First-principles data

formula, space group, theory, remark, mean atomic volume [Å3/atom], observed
UAs2, P4/nmm, rev-vdW-DF2, -, 20.9, volume = 21.15 Å³/atom (diffraction)
LaRh, Cmcm, PBE+D3, -, 22.8, -
GdScO3, Pnma, r2SCAN+D3, -, 12.4, volume = 12.47 Å³/atom (diffraction)
calcite-type cadmium(II) carbonate, -, "r2SCAN, at 300 K with vibrations", -, 11.6, volume = 11.39 Å³/atom (diffraction)
1T-HfTe2, P-3m1, optB86b-vdW, -, 29.8, -
osmium digermanide, C2/m, RPBE, -, 16.3, -
Co2Al5, P63/mmc, BEEF-vdW, -, 13.8, volume = 13.67 Å³/atom (diffraction)
ZnSb2O6, P42/mnm, PBE0, -, 11.3, volume = 11.19 Å³/atom (diffraction)
thenardite-type silver(I) sulfate, -, BLYP, -, 16.5, volume = 13.40 Å³/atom (diffraction)
CuAl2-type dimanganese boride, -, DFT (r2SCAN), -, 9.2, volume = 9.29 Å³/atom (diffraction)
CsCl-type ZrRu, -, RPBE, -, 17.8, volume = 17.16 Å³/atom (diffraction)
Cr5B3, I4/mcm, revPBE, -, 9.3, volume = 9.18 Å³/atom (diffraction)
WOF4, P-1, "PET-OMATPES (a learned potential that was trained on r2SCAN), at its own relaxed structure and not DFT's", -, 14.2, WOF4 (C2/m): volume = 14.86 Å³/atom (diffraction)
Pb2VO2(SeO3)2Cl, P21, AM05, -, 16.2, "volume = 15.75 Å³/atom (293 K, diffraction)"
Li3Al2, R-3m, RPBE, -, 16.7, -
Ba3Ho2P4S16, Pbcn, revPBE+D3, -, 23.7, "volume = 24.58 Å³/atom (293 K, diffraction)"
TaMn2, P63/mmc, vdW-DF2, -, 13.9, volume = 13.26 Å³/atom (diffraction)
BaV2O6·H2O, P212121, vdW-DF-cx, -, 13.4, -
Mn3B4, Immm, DFT (PBE), -, 8.0, volume = 8.24 Å³/atom (diffraction)
Tl2O, R-3m, revPBE, it relaxed far from the starting structure, 38.6, volume = 22.51 Å³/atom (diffraction)
Ba2GdInTe5, Cmc21, RPBE, -, 39.7, "volume = 35.32 Å³/atom (153 K, diffraction)"
Na2O2, P-62m, revPBE, -, 13.5, volume = 12.48 Å³/atom (diffraction)
Hf2Au, I4/mmm, SCAN, -, 19.7, volume = 20.19 Å³/atom (diffraction)
SrMgSnSe4, Fdd2, BLYP, -, 32.0, "volume = 28.47 Å³/atom (293 K, diffraction)"
K2AgVS4, Fddd, DFT (PBE), -, 27.4, volume = 26.18 Å³/atom (diffraction)
orthorhombic beryllium silicon nitride, Pna21, MS2, -, 8.3, volume = 8.36 Å³/atom (diffraction)
barium titanium germanate, Cmm2, DFT (PBE), -, 16.4, volume = 15.61 Å³/atom (diffraction)
HfAu2, I4/mmm, hybrid DFT (HSE06), -, 18.4, -
yttrium chromate(V), I41/amd, RPBE, -, 13.9, volume = 13.17 Å³/atom (diffraction)
hcp dysprosium, -, DFT (PBEsol), -, 30.0, volume = 31.52 Å³/atom (diffraction)
Heusler Ru2MnSi, -, SCAN, -, 12.5, -
Ba4Ag3Ge20, Pm-3n, RPBE, -, 25.5, volume = 23.59 Å³/atom (diffraction)